Task: estimate the hybrid DFT (HSE06) result for CsLiGeF$_6$ (P312) ((0001) biaxial strain, ε = +1.5%).
Answer: lowest optical phonon at the zone centre (negative if imaginary) 45.13 cm⁻¹

Q: What does SCAN+rVV10 give for MgHfN2 (I41/amd)?
A: The volume is 10.9 Å³/atom.

Task: estimate the HISS+SOC result for La2NiPd3As4 (C222).
Answer: density of states within about 0.4 eV of the Fermi level 0.237 states/eV per atom and energy of mixing from LaNi2As2 and LaPd2As2 in the I4/mmm structure 14.62 meV/atom

Task: estimate the DFT (PBEsol) result for Sc$_2$InGaO$_6$ (P$\bar{3}$m1).
Answer: lowest optical phonon at the zone centre (negative if imaginary) 67.32 cm⁻¹, mean electronic relative permittivity 4.783, long-wavelength refractive index (mean over directions) 2.187 and birefringence (extraordinary less ordinary index) -0.047

Q: What does WC give for MnCo$_4$Tl$_2$In (Pmmm)?
A: The density of states within about 0.2 eV of the Fermi level is 0.846 states/eV per atom, the spin polarisation near the Fermi level is -2.32 % and the largest spin moment on one atom is 3.094 μB.

Q: What does DFT (PBEsol) give for ScZr3Sn2 (P-4m2)?
A: The resistivity at 300 K is 63.1 μΩ cm.

Q: What does optB88-vdW give for Ni$_3$SeO$_5$ (R3) (remark: doubtful: it includes the strain energy of another functional's geometry)?
A: The energy of mixing from NiO2 and NiSe2 in the P-3m1 structure is 95.33 meV/atom.

Task: estimate the SCAN+rVV10 result for Li$_3$PS$_4$ (lithium thiophosphate) (P$\bar{4}$3m).
Answer: formation energy -1.12 eV/atom

Task: estimate the AM05 result for antiperovskite Sr3PbO (Pm-3m) (+2% biaxial strain in the (110) plane, other dimensions held).
Answer: lowest optical phonon at the zone centre (negative if imaginary) 60.39 cm⁻¹

Q: What does optB86b-vdW give for ZrV$_2$S$_5$Se (Cm)?
A: The density of states within about 0.2 eV of the Fermi level is 0.461 states/eV per atom, the spin polarisation near the Fermi level is 58.50 % and the largest spin moment on one atom is 0.979 μB.

Task: estimate the rVV10 result for 3R-niobium disulfide (R3m) (applied [11$\bar{2}$0]–[0001] shear of +3%).
Answer: calculated band gap 0.00 eV
Experiment gives unstrained NbS2 (2H, P63/mmc) a band gap of 0 eV (a metal, no gap).

Q: What does DFT (PBEsol) give for MgTiGa2 (P4/mmm)?
A: The elastic constant C13 is 59.78 GPa, the elastic constant C33 is 177.4 GPa, the elastic constant C44 is 69.12 GPa, the Poisson's ratio (Hill average) is 0.211, the longitudinal speed of sound in a polycrystal is 5.742 km/s and the transverse speed of sound in a polycrystal is 3.475 km/s.

Task: estimate the DFT (PBEsol) result for Al$_3$PAsSb (Cm) (applied [010]–[001] shear of +6.75%) (remark: without LO-TO splitting).
Answer: highest zone-center phonon 414 cm-1

Q: What does DFT (r2SCAN) give for HfSc$_3$Ni$_2$ (Fmm2) (remark: without LO-TO splitting)?
A: The highest zone-center phonon is 222 cm-1.

Q: What does MACE-MPA-0 (machine-learned potential) give for dhcp palladium (uniaxially strained by -0.8% along [11$\bar{2}$0])?
A: The volume is 15.5 Å³/atom.
Experimentally, unstrained Pd (Fm-3m) has a volume of 14.75 Å³/atom (diffraction).

Q: What does DFT (PBEsol) give for Ni9CdIn2 (P-3m1) (on the lattice of Pt9CdIn2) (remark: without LO-TO splitting)?
A: The highest zone-center phonon is 140 cm-1.